Crystal; Space group; System; Theory; Remark; Result; experimental value
Ag5SnSb; P4/mmm; -; PET-OMat-S (machine-learned potential); doubtful: it relaxed to a cell whose proportions differ from the given one's by over 8%; "Voigt–Reuss–Hill shear modulus 13.93 GPa; Young's modulus (Voigt–Reuss–Hill average) 39.09 GPa; elastic stiffness coefficient c11 80.62 GPa; elastic stiffness coefficient c12 53.33 GPa; elastic stiffness coefficient c13 66.71 GPa; elastic stiffness coefficient c33 80.69 GPa"; -
ordered Mg0.5Hg0.5S; R-3m; P = 4 GPa; GW (G₀W₀@r²SCAN); -; calculated direct gap E_g,dir 3.269 eV; -
Pd5Hf; Cmmm; constrained to the Pd5Zn lattice; SevenNet-l3i5 (machine-learned potential); without LO-TO splitting; highest-frequency Γ mode without LO–TO splitting 216 cm^-1; -
Mo4Ru; I4/m; -; r2SCAN; -; ρλ along the c-axis 5.518 10⁻¹⁶ Ω m²; -
LuInP2O8; I-4m2; -; r2SCAN; -; calculated bandgap 4.31 eV; -
HfRhCuSn; F-43m; -; LDA; -; "electronic DOS in a window of about ±0.2 eV centered on the Fermi energy 0.291 states/eV per atom; Fermi velocity averaged over the Fermi surface 2.899 10⁵ m/s"; -
Rh2AgCu3; P4/mmm; constrained to the Rh2AgZn3 lattice; PBEsol; -; net spin moment 0.23 μB per atom; -
Sc2CS; I-42d; -; OFR2; -; directional harmonic mean hole mass ⟨1/m_h*⟩⁻¹ 0.557 mₑ; -
Rh4Ni; I4/m; -; r2SCAN; -; electronic DOS in a window of about ±0.2 eV centered on the Fermi energy 1.459 states/eV per atom; -
Ca3AlN3; P4/mmm; -; SG4; -; electronic DOS in a window of about ±0.2 eV centered on the Fermi energy 0.398 states/eV per atom; -
LuCuGe; P63mc; -; PBEsol; -; formation enthalpy -0.69 eV atom⁻¹; -
GePbSi3C4Sn; P1; -; PET-OMAD-S (machine-learned potential); -; bulk elastic modulus 137 GPa; -
GaAl3N3P; Amm2; -1.5% [010] uniaxial strain; r2SCAN; -; "longest P–neighbour distance in the first coordination sphere 2.211 Å; avg. transverse strain ε_T 0.412 %"; -
nitrogen; P63/mmc; +4.5% uniaxial deformation along [11-20], cell otherwise fixed; LDA; without LO-TO splitting; highest-frequency Γ mode without LO–TO splitting 2289 cm^-1; unstrained N2 (Pa-3): highest zone-centre phonon = 2328 cm⁻¹ (Raman)
ScPdZnSn; F-43m; -; optB86b-vdW; -; "electronic DOS in a window of about ±0.2 eV centered on the Fermi energy 0.452 states/eV per atom; Fermi velocity averaged over the Fermi surface 6.272 10⁵ m/s"; -
Cu8Se3O; F-43m; -; r²SCAN0; -; average volume per atom 20.7 A^3/atom; -
SrCaAuSb; F-43m; +1.5% uniaxial strain along [100], other dimensions held; HSE06; -; calculated bandgap 0.63 eV; -
PbHgSTe; Pmm2; -; LDA; -; directional harmonic mean hole mass ⟨1/m_h*⟩⁻¹ 0.696 mₑ; -
SrAs2Se3S; P1; -; r2SCAN; -; "mass per unit volume 4.148 g/cm^3; average distance from each atom to its closest neighbor 2.417 Å; unit cell dimension a 5.776 Å; length of lattice vector b 6.132 Å; length of lattice vector c 6.268 Å; average S nearest-neighbor distance 2.195 Å"; -
YPt5Al2; I4/mmm; -; optB88-vdW; -; formation enthalpy -1.13 eV atom⁻¹; -
Ag2Al2STe2Se; C2; -; PET-OMAD-S (machine-learned potential); -; formation enthalpy -0.45 eV atom⁻¹; -
Ti3Si4C7; R3m; -; PBEsol; doubtful; "one-third of the trace of the high-frequency dielectric tensor 12.82; zero-frequency electronic refractive index (directional average) 3.581"; -
YRu2P2; I4/mmm; -; AM05; -; electronic DOS in a window of about ±0.2 eV centered on the Fermi energy 0.386 states/eV per atom; -
gamma-CuBr; F-43m; at 1 GPa; SCAN; -; calculated direct gap E_g,dir 0.879 eV; CuBr (cubic, F-43m) at ambient pressure: band gap = 2.94 eV (293 K)
NaAlSi; P-6m2; -; optB88-vdW; -; lowest zone-center optical phonon frequency (negative if imaginary) 117.3 cm^-1; -
Sc3As2S; P-3m1; -; LDA; doubtful: it includes the strain energy of another functional's geometry; formation enthalpy -1.69 eV atom⁻¹; -
Ta4SnC2P; P-6m2; -; MACE-MPA-0 (machine-learned potential); without LO-TO splitting; highest-frequency Γ mode without LO–TO splitting 509 cm^-1; -
YNbSi; P4/nmm; -; HSE06; -; electronic DOS in a window of about ±0.2 eV centered on the Fermi energy 0.889 states/eV per atom; -
Au5Se; P-62m; -; MACE-MPA-0 (machine-learned potential); -; lowest zone-center optical phonon frequency (negative if imaginary) -70.36 cm^-1; -
alpha-B; R-3m; -; PET-OMat-S (machine-learned potential); -; average volume per atom 7.2 A^3/atom; volume = 7.32 Å³/atom (diffraction)
Nb4Ni4SiGe3; I4mm; +1.5% [110] uniaxial strain; SevenNet-0 (machine-learned potential); -; lowest zone-center optical phonon frequency (negative if imaginary) 53.57 cm^-1; -
SrCa2As2; P-3m1; constrained to the SrCa2P2 lattice; DD-r²SCANH; -; calculated direct gap E_g,dir 2.910 eV; -